Task: estimate the r2SCAN+SOC result for ordered Hf$_{0.5}$Zr$_{1.5}$MoSi$_2$ (Cm).
Answer: calculated electronic band gap 0.00 eV

Task: estimate the optPBE-vdW result for Co$_4$Cr$_3$ (I4/mmm) (remark: doubtful: it includes the strain energy of another functional's geometry).
Answer: heat of formation 0.18 eV/atom

Q: What does DFT-HSE06 give for AlHfSc (P6$_3$/mmc)?
A: The minimum optical phonon frequency ω$_{min}$ at the Γ point (imaginary modes negative) is 57.56 cm-1.

Q: What does DFT-HSE06 give for As$_2$B$_7$N$_2$P$_3$ (R3m)?
A: The calculated E$_g$ (direct) is 0.999 eV.

Q: What does PET-OMat-S (machine-learned potential) give for BIn$_2$LaRu$_2$ (P4/mmm)?
A: The G$_H$ is 78.31 GPa, the E$_{VRH}$ is 193.3 GPa, the C11 is 267.2 GPa, the C12 is 61.21 GPa, the C13 is 62.49 GPa and the C33 is 194.1 GPa.

Q: What does OFR2 give for Te$_4$V$_5$ (I4/m)?
A: The density of states N(E) averaged over approximately E$_F$ ± 0.2 eV is 0.545 states/eV per atom, the spin polarisation of the electronic states near the Fermi level is -27.17 % and the highest spin moment of any atom is 0.230 μB.

Task: estimate the PET-OMat-S (machine-learned potential) result for AsPdRu (F-43m).
Answer: minimum optical phonon frequency ω$_{min}$ at the Γ point (imaginary modes negative) 200.1 cm-1

Task: estimate the DFT-r2SCAN result for Fe2Ru2Pt4Ni5 (Cm).
Answer: magnetization M 1.11 μB per atom

Q: What does PET-OMat-S (machine-learned potential) give for In$_2$Lu$_6$Ni (P-62m)?
A: The average volume per atom is 25.5 Å3/atom.

Task: estimate the DFT-PBEsol result for FeZn2 (I4/mmm) (spins up-up-down).
Answer: calculated electronic band gap 0.00 eV

Task: estimate the DFT-HSE06 result for Mo$_2$O$_8$W (P-3m1) ((001)-plane biaxial strain: +3%, cell clamped out of plane).
Answer: density of states N(E) averaged over approximately E$_F$ ± 0.4 eV 0.214 states/eV per atom

Task: estimate the HSE06+D3(BJ) result for Br$_4$CN$_2$S$_3$ (Pna2$_1$) (under 1 GPa pressure).
Answer: calculated E$_g$ (direct) 2.209 eV

Task: estimate the DFT-PBEsol result for AsBa$_4$BrTe$_2$ (I4/mmm).
Answer: calculated electronic band gap 0.63 eV

When TaCo3 (Pm-3m) is measured, the volume is 12.36 Å³/atom (diffraction).
Q: What does BEEF-vdW give for TaCo3 (P63/mmc)?
A: The average volume per atom is 12.1 Å3/atom.

Task: estimate the DFT-r2SCAN result for HfZrMo2Si2 (Pmn21).
Answer: density of states N(E) averaged over approximately E$_F$ ± 0.4 eV 0.424 states/eV per atom, G$_H$ 109.5 GPa, E$_{VRH}$ 276.1 GPa, VRH Poisson's ratio 0.260, aggregate compressional wave velocity V$_P$ 6.268 km s⁻¹ and shear sound speed (polycrystalline) 3.567 km s⁻¹

Q: What does PET-MAD-S 1.6 (machine-learned potential) give for Na2SiS3 (C2/m)?
A: The heat of formation is -1.19 eV/atom.